Computed values

compound & space group & case & functional & V/N [A^3/atom] & experimental value \\
\hline
LiAgO & Cmmm & - & r2SCAN & 12.1 & - \\
AlTi$_2$N & No. 194 & uniaxial strain ε = +1% along [1$\bar{1}$00] & MACE-MPA-0 (machine-learned potential) & 13.3 & - \\
Cd$_3$Mg$_2$Se$_3$S$_2$ & No. 8 & - & PET-OMat-S (machine-learned potential) & 27.1 & - \\
TiGe & No. 198 & - & BEEF-vdW & 16.5 & - \\
ZnGaHf & No. 74 & - & HSE06 & 16.6 & - \\
wurtzite CdO & P63mc & - & LDA & 15.6 & CdO (Fm-3m): volume 12.94 Å³/atom (diffraction) \\
Ni$_2$LaP$_2$ & No. 139 & 2.5 GPa & PET-OMat-S (machine-learned potential) & 15.2 & Ni2LaP2 (I4/mmm) at ambient pressure: volume 15.47 Å³/atom (diffraction) \\
wurtzite-derived Zn$_2$PN$_3$ & - & uniaxial strain ε = +2% along [100] & LDA & 10.2 & - \\
V$_6$WPt & I4/mmm, #139 & - & r2SCAN & 13.6 & - \\
gallium orthoarsenate & No. 141 & - & PBEsol & 10.4 & GaAsO4 (P3121): volume 13.61 Å³/atom (173 K, diffraction) \\
Al$_2$B$_3$N$_5$ & No. 160 & 20 GPa & vdW-DF2 & 7.6 & - \\
zinc-blende cadmium selenide & - & -1.2% equibiaxial strain in (110) & SCAN+rVV10 & 28.1 & unstrained CdSe (P63mc): volume 28.05 Å³/atom (diffraction) \\
aluminum nitride & No. 160 & uniaxial strain ε = -0.8% along [0001] & MEAM (force field) & 10.4 & unstrained AlN (P63mc): volume 10.43 Å³/atom (diffraction) \\
Zr$_6$TiHf & No. 65 & - & PBEsol & 21.3 & - \\
ZrY$_2$C$_2$N & No. 12 & - & PET-OMat-S (machine-learned potential) & 14.7 & - \\
Mg2BN2Br & C2/c & at 2 GPa & r2SCAN & 15.0 & - \\